ordered Zr0.5Ti0.5O2 (P-4m2) by PBE => formation energy -3.11 eV/atom [measured: ZrTiO4 (alloy, Pbcn): formation enthalpy -2024 kJ/mol (298 K, oxide-melt solution calorimetry)]
ordered ZrSnS2.5Se1.5 (Pm) by r2SCAN (remark: doubtful: it includes the strain energy of another functional's geometry) => formation energy -1.04 eV/atom
Fe2RhCo (Cmmm) by r2SCAN+rVV10 (remark: doubtful: it includes the strain energy of another functional's geometry) => formation energy -0.18 eV/atom
MgZnO2 (P3m1) by PBEsol => formation energy -2.10 eV/atom
HfZrVN3 (P3m1) by PBE+D3(BJ)-ATM+SOC (remark: doubtful) => formation energy -1.52 eV/atom
ordered ZnS0.2Te0.8 (R3m) by MACE-MPA-0 (machine-learned potential) => formation energy -0.52 eV/atom
RuCuAl2 (P4/mmm) by PBEsol => formation energy -0.51 eV/atom
Fe3RhCo2 (Pmma) by LDA (remark: doubtful: it includes the strain energy of another functional's geometry) => formation energy 0.10 eV/atom